Computed values

hexagonal close-packed magnesium / DFT-LDA (remark: doubtful) / density of states within about 0.4 eV of the Fermi energy: 0.354 states/eV per atom
ordered Cd<sub>0.5</sub>Hg<sub>0.5</sub>S<sub>0.5</sub>Se<sub>0.5</sub> (P3m1) / WC / calculated electronic band gap: 0.00 eV
2H-AgGaO2 (P63/mmc) / DFT (PBEsol) / electron band mass: 0.33 m₀
GaHSiSr (P3m1) / DFT (PBEsol) / lattice parameter a: 4.149 angstrom / c: 4.841 angstrom / density: 4.289 g/cm^3 / shortest Sr–neighbor distance in the first coordination shell: 2.432 angstrom / longest Sr bond length in the first coordination shell: 2.432 angstrom; vs expt.: a = 4.188, c = 5.003 Å (diffraction)
BiCa<sub>2</sub>NSr (P4/mmm) / PBE0 (remark: doubtful: it includes the strain energy of another functional's geometry) / mixing enthalpy with respect to Pm-3m Ca<sub>3</sub>NBi and Pm-3m Sr<sub>3</sub>NBi: 18.14 meV per atom
ordered Sc<sub>0.5</sub>In<sub>0.5</sub>N (P3m1) / DFT (PBE) / wavenumber of the lowest-lying optical phonon at the Brillouin zone centre (negative if imaginary): 120.6 cm⁻¹
In<sub>2</sub>N<sub>3</sub>Sc (P-3m1) / DFT (PBE) / electron band mass: 0.15 m₀
rutile tin dioxide (P4<sub>2</sub>/mnm) / r2SCAN meta-GGA / directionally averaged hole effective mass (harmonic mean): 1.409 m₀
CsCl-type AuLu, +1.5% biaxial strain in the (001) plane / PBE+D3(BJ) (remark: without LO-TO splitting) / ω<sub>max</sub>(Γ): 90 cm⁻¹
CaGaHSi (P3m1) / PET-OMat-S (machine-learned potential) / atomic volume: 17.2 A^3/atom; vs expt.: volume 17.26 Å³/atom (diffraction)
B<sub>2</sub>NP (Cm) / r2SCAN+rVV10 (remark: doubtful: it includes the strain energy of another functional's geometry) / E<sub>f</sub>: -0.45 eV per atom
Al<sub>2</sub>NiRh (P4/mmm) / DFT (PBE) / E<sub>f</sub>: -0.83 eV per atom
AlB2N2P (P3m1) / MACE-MPA-0 (machine-learned potential) / E<sub>f</sub>: -0.62 eV per atom
Ba<sub>2</sub>BeN<sub>2</sub> (I4/mmm) / DFT (PBEsol) (remark: without LO-TO splitting) / ω<sub>max</sub>(Γ): 1181 cm⁻¹
C<sub>2</sub>Sc (P6/mmm) / WC / atomic volume: 8.2 A^3/atom
B1 cesium chloride / PBEsol+D3(BJ) / calculated lowest direct bandgap: 5.306 eV; vs expt.: CsCl (Pm-3m): band gap 8.3 eV